DFT results

compound; space group; case; experiment; theory; remark; result
Mg2Rh; C2/m, no. 12; -; -; HISS; -; calculated bandgap 0.00 eV
TaZr2TiN4; Pmm2, no. 25; -; -; SevenNet-l3i5 (machine-learned potential); -; "Voigt–Reuss–Hill shear modulus 144.9 GPa; aggregate Young's modulus Y (VRH) 371.7 GPa; Poisson's ratio ν_H in the Hill approximation 0.282; aggregate compressional wave velocity V_P 7.404 km/s; isotropic aggregate V_S 4.078 km/s; Debye temperature from elastic wave velocities 606.0 K"
NiAgCu2; P4mm, no. 99; -; -; DFT-r2SCAN; -; cell volume per atom 12.6 Å^3/atom
InB3P2Sb2; C2, no. 5; -; -; DFT-r2SCAN; -; mean B-site bond distance (CN = 4) 2.191 Å
Mg2AuSn; P4/mmm, no. 123; -; -; vdW-DF3-opt2; -; ΔE_f -0.38 eV/atom
FeSi; Pm-3m; +2% biaxial strain in the (111) plane; -; DFT-PBEsol; doubtful; average Fermi velocity 1.556 10⁵ m/s
half-Heusler TaIrGe; -; -; band gap 1.64 eV (cubic half-Heusler (LiAlSi-type), ceramic, 300 K, UV-vis diffuse reflectance); DD-RSH-CAM; -; calculated bandgap 1.43 eV
NaLiBe2Sb2; C2/m, no. 12; -; -; DFT-PBEsol; doubtful; low-frequency dielectric constant 16.0